First-principles data

- PTe2Zr2 [P-3m1]: r²SCAN r2SCAN resistivity of a square wire of width 8 nm at 300 K 50.5 micro-ohm cm
- H7IrSr [P212121]: r²SCAN calculated minimum direct energy gap 3.62 eV
- LaO3Sc [R3c]: HSE06 calculated minimum direct energy gap 5.87 eV; vs experiment: LaO3Sc (Pnma): band gap = 6.0 eV (onset of optical conductivity)
- O5STi [Cc]: r²SCAN ε_inf 3.65
- I3OW [Immm]: r²SCAN ε_inf 8.83, minimum optical vibrational frequency 23 1/cm, maximum zone-center phonon frequency with LO-TO splitting 645 1/cm, largest principal refractive index 3.65, largest principal component of the Born dynamical charge on tungsten 11.37 e
- pyrochlore-type O7Sc2Si2: r²SCAN ε_inf 4.11, lowest zone-center optical phonon frequency -27 1/cm, maximum zone-center phonon frequency with LO-TO splitting 881 1/cm
- NdRu2Ir2B4 [P-4], wavelength: 633, thickness: 10: r2SCAN+rVV10, from the optical spectrum plasma frequency of the conduction electrons 2.59 eV
- F6MgSi [R-3]: r2SCAN+rVV10 enthalpy of formation -3.65 eV atom⁻¹